Computed values

With PW91, we obtain for Rb2PdAgF6 (I4/mmm) (-1% uniaxial strain along [001]) a DOS within ~0.2 eV of EF of 0.379 states/eV per atom, a strain energy Es of 0.306 meV/atom and a uniaxial stress (tension positive) of -0.659 GPa.
With rigid-ion Morse (force field), we obtain for Sn3GeO8 (Cmmm) (-1% uniaxial strain along [010]) a strain energy Es of 1.541 meV/atom and a uniaxial stress (tension positive) of -4.432 GPa.
With PBE+U, we obtain for cubic lead titanate a calculated lowest direct bandgap of 2.020 eV.
Calculations on Ag2InGe (Fm-3m) with GGA-PBE yield a V/N of 20.2 A^3/atom.
With DFT-LDA, we obtain for the potassium lithium vanadium sulfide K2LiVS4 (#70) ((001)-plane biaxial strain: -2%) a me* of 1.35 m_0.
With GGA-PBEsol, we obtain for the platinum palladium silicide Pt5Pd3Si8 (#6) a ΔHf of -0.70 eV atom⁻¹.
With r2SCAN+rVV10, we obtain for HfSnS3Se (#156) (under uniaxial strain of -1.2% in the [1-100] direction) (remark: doubtful) a me* of 0.45 m_0.
With SevenNet-0 (machine-learned potential), we obtain for LiZnNbO4 (P4122) (-1% biaxial strain in the (100) plane) a strain energy Es of 1.249 meV/atom and a direction-averaged in-plane stress σip (positive for tension) of -1.738 GPa.
Calculations on PtPdAu2 intermetallic (#10) ([100] axis strained by +1.5%, remaining dimensions unchanged) with GGA-PBEsol yield a nearest-neighbor distance averaged over all atoms of 2.816 Å, a shortest bond length from Pd to its first coordination sphere of 2.817 Å and a distance from palladium to the furthest atom in its first coordination sphere of 2.850 Å.
With r2SCAN meta-GGA, we obtain for the scandium copper sulfide ScCuS2 (#156) a directional harmonic mean hole mass ⟨1/mh*⟩⁻¹ of 0.569 m_0.
With EAM (force field), we obtain for antifluorite magnesium plumbide (P = 2 GPa) a V/N of 28.9 A^3/atom. As measured, Mg2Pb (Fm-3m) at ambient pressure has a volume of 26.38 Å³/atom (293 K, diffraction).
Calculations on HfTi2VO8 (Pm) (+2.4% uniaxial strain along [100]) with BLYP yield a net magnetization of 0.08 μB per atom.